First-principles data

We ran r²SCAN+rVV10 on AcTa₂O₆ (actinium tantalum oxide) (Cmcm) and found that its net magnetic moment is 0.00 μB per atom.

When Ga5Si2As5Se4 (C2) is calculated with r²SCAN+rVV10, the formation energy is -0.41 eV per atom.

When LiCuBe₆Al intermetallic (P3m1) is calculated with r²SCAN, the net magnetic moment is 0.00 μB per atom.

When Sc₃BiSb₂ (scandium bismuth antimonide) (P3̄m1) (start: r²SCAN) is calculated with G0W0@r²SCAN, the quasiparticle weight Z at the Fermi level by G0W0 from r2SCAN is 0.69, the narrowing of the bands at the Fermi level by G0W0 from r2SCAN is -14 % and the occupied bandwidth by G0W0 from r2SCAN is 5.06 eV.

When Pt₂PI (P4̄m2) is calculated with r²SCAN, with independent particles, the film's extinction coefficient k at 193 nm is 1.96 and the film's refractive index n at 193 nm is 1.76.

We ran r²SCAN+DMFT at 600 K with no U on the anions on V2WO6 (P42/mnm) (double counting: following, bands: r2scan, kelvin: 600, wavelength: 633) and found that its reflectance at 633 nm by DMFT is 19 %, its absorption coefficient at 633 nm by DMFT is 11.0 per μm, its photon energy at which an insulator's absorption reaches 5 per μm by DMFT is 0.8 eV and its solar absorptance of a 200 nm film by DMFT is 83 %.

Experimentally, Cu6Sn5 (NiAs type, P63/mmc) has a density of 8.28 g/cm³. When η′-Cu₆Sn₅ is calculated with r²SCAN, the density is 8.33 g/cm³, the energy above competing phases is 19 meV/atom, the cohesive energy is 3.59 eV/atom and the states at Fermi level is 0.30 per eV per atom.

When MgCd3Sb4 (Pc) is calculated with HSE06, the calculated least direct gap is 0.76 eV.

When KNa₂AlF₆ (potassium sodium aluminum fluoride) (R3) is calculated with r²SCAN, for one domain at 0 K, the size of the longitudinal piezoelectric coefficient d along c is 0.6 pC/N.

We ran r²SCAN+rVV10 on As₂SeS₂ (P2₁) and found that its bulk modulus is 19 GPa.

We ran rev-vdW-DF2 on ScTeI (Pmmn) and found that its density is 4.99 g/cm³ and its energy above competing phases is 7 meV/atom.

When Hf2TiO6 (Pbcn) is calculated with r²SCAN, the formation energy is -3.66 eV per atom.

We ran r²SCAN, with independent particles on SrAg₂SiSe₄ (I222) (gap: own, wavelength: 248, period: 100, width: 30, height: 150) and found that its film's refractive index n at 248 nm is 2.58 and its film's extinction coefficient k at 248 nm is 1.39.

We ran r²SCAN+rVV10 on the (310) face of In₃BrCl₃ (Pm3̄m) and found that its surface energy is 0.04 J/m².

When LuCdF₅ (lutetium cadmium fluoride) (P2₁/c) is calculated with PBE0, the calculated band gap is 7.43 eV.

We ran Meep, on r²SCAN+U with the gap of HSE06 on SnW₂O₈ (tin tungsten oxide) (C2/c) and found that its wire-grid extinction ratio at 193 nm is 36.4 dB and its wire-grid transmittance at 193 nm is 24 %.

Experimentally, FeSi2 (Cmce) has a volume of 12.54 Å³/atom (diffraction). When beta-iron disilicide is calculated with r²SCAN, the volume is 12.2 Å³ per atom.

When ScZrP₂ (scandium zirconium phosphide) (P4/mmm) (spin-orbit: if heavy) is calculated with anisotropic Eliashberg theory in r²SCAN, the superconducting temperature by anisotropic Eliashberg theory in r2SCAN, with any correction for spin-orbit coupling is 1.5 K.

We ran r²SCAN on the (111) face of orthorhombic zinc monoarsenide and found that its surface energy is 0.53 J/m².

We ran r²SCAN on NaCaCu₂O₄ (sodium calcium copper oxide) (I4/mmm) and found that its bulk modulus is 122 GPa.

We ran r²SCAN on PtAu₂Al₆ intermetallic (Immm) and found that its width of the clear window above the lowest plasmon is 0.00 eV, its width of the hyperbolic range of photon energy is 0.00 eV, its chroma C* is 65, its lightness L* is 89, its redness a* is -5 and its yellowness b* is 65.

In the lab, Cu2HgSnTe4 (I-42m) shows a density of 6.81 g/cm³ (tetragonal, calculated from X-ray cell). We ran r²SCAN on Cu₂HgSnTe₄ (copper mercury tin telluride) (I4̄2m) and found that its density is 6.56 g/cm³, its energy above competing phases is 0 meV/atom, its cohesive energy is 2.76 eV/atom and its states at Fermi level is 0.03 per eV per atom.

When K2TiW3O12 (Pn-3m) is calculated with r²SCAN+U, the net magnetic moment is 0.00 μB per atom.

When Ga₂Te₅ (digallium pentatelluride) (C2/m) is calculated with r²SCAN+rVV10, the shear modulus is 14 GPa and the Young's modulus is 35 GPa.